- CGePb2 in #160: r2SCAN meta-GGA formation energy from the elements 0.96 eV atom⁻¹
- BiCuO2 in #156, 8 GPa: PBE0 calculated E_gap 2.68 eV
- IrMn in #123, +1.5% uniaxial strain parallel to [110]: DFT-LDA a-axis length 2.619 Å, c-axis lattice parameter 3.572 Å, density 16.75 g/cc, mean nearest-neighbour distance 2.560 Å, smallest first-neighbour distance of manganese 2.560 Å, distance from manganese to the furthest atom in its first coordination sphere 2.619 Å; vs observed: unstrained IrMn (P4/mmm): a = 2.726, c = 3.643 Å (diffraction)
- NiCu in I41/amd: r2SCAN meta-GGA calculated E_gap 0.00 eV
- B4V3 in #71, biaxial ε_∥ = +1.6%, (001) plane: optB88-vdW mean density of states in a window of roughly ±0.2 eV centred on E_F 0.447 states/eV per atom, ΔE vs. the undeformed cell 8.316 meV atom⁻¹, mean in-plane stress (negative in compression) 9.601 GPa
- Li2AgCl3 in Immm: DFT (PBEsol) bulk modulus 41 GPa
- Ba3O8SrZr2 in #38, uniaxially strained by +3% along [001], zero transverse strain: DFT (PBEsol) ΔE vs. the undeformed cell 8.177 meV atom⁻¹, uniaxial stress (+ tensile, − compressive) 5.360 GPa
- alpha-molybdenum disilicide, biaxial ε_∥ = +1%, (110) plane: AM05 mean density of states in a window of roughly ±0.2 eV centred on E_F 0.092 states/eV per atom
- Sr2AsNbO6 in P4/mmm: SevenNet-l3i5 (machine-learned potential) softest optical mode frequency at q = 0 (negative if unstable) -235.5 cm-1
- L10 NiFe in P4/mmm, -1.5% biaxial strain in the (001) plane: DFT (PBEsol) calculated E_gap 0.00 eV
- Fe2Pd3Pt3 in #99, with the lattice vectors of Fe2Pt3Ni3: DFT (PBEsol) mean nearest-neighbour distance 2.582 Å, avg. NN distance at the Pd site (12 neighbors) 2.603 Å
- tetragonal potassium niobate: HSE06 hybrid DFT calculated E_gap 2.90 eV